Volume: theory against experiment

### NaBaP (P-62m)
| source | value | notes |
|---|---|---|
| PBE | 28.66 Å³/atom | calculated |
| LDA | 26.73 Å³/atom | calculated |
| r²SCANh | 28.48 Å³/atom | calculated |
| r2SCAN | 28.48 Å³/atom | calculated |
| HSE06 | 28.34 Å³/atom | calculated |
| SevenNet-l3i5 (machine-learned potential) | 29.07 Å³/atom | calculated |
| PW91 | 29 Å³/atom | calculated |
| PBEsol | 27.48 Å³/atom | calculated |
| experiment | 28.37 Å³/atom | diffraction |

### CeYbSe3 (Cmcm)
| source | value | notes |
|---|---|---|
| PET-OMat-S (machine-learned potential) | 26.65 Å³/atom | calculated |
| PBEsol | 25.15 Å³/atom | calculated |
| r²SCAN+rVV10 | 26.14 Å³/atom | calculated |
| r2SCAN | 26.23 Å³/atom | calculated |
| experiment | 25.98 Å³/atom | diffraction |

### C11H7ClN4O (P-1)
| source | value | notes |
|---|---|---|
| r²SCAN+rVV10 | 10.49 Å³/atom | calculated |
| experiment | 10.91 Å³/atom | 120 K, diffraction |

### LuBi2O4I (P4/mmm)
| source | value | notes |
|---|---|---|
| LDA | 17.12 Å³/atom | calculated |
| PET-OMat-S+D3(BJ) (machine-learned potential) | 17.82 Å³/atom | calculated |
| PBE | 18.68 Å³/atom | calculated |
| vdW-DF-cx | 17.81 Å³/atom | calculated |
| r²SCAN+rVV10 | 17.85 Å³/atom | calculated |
| r2SCAN | 18.18 Å³/atom | calculated |
| HSE06 | 18.11 Å³/atom | calculated |
| PBEsol | 17.73 Å³/atom | calculated |
| experiment | 17.89 Å³/atom | diffraction |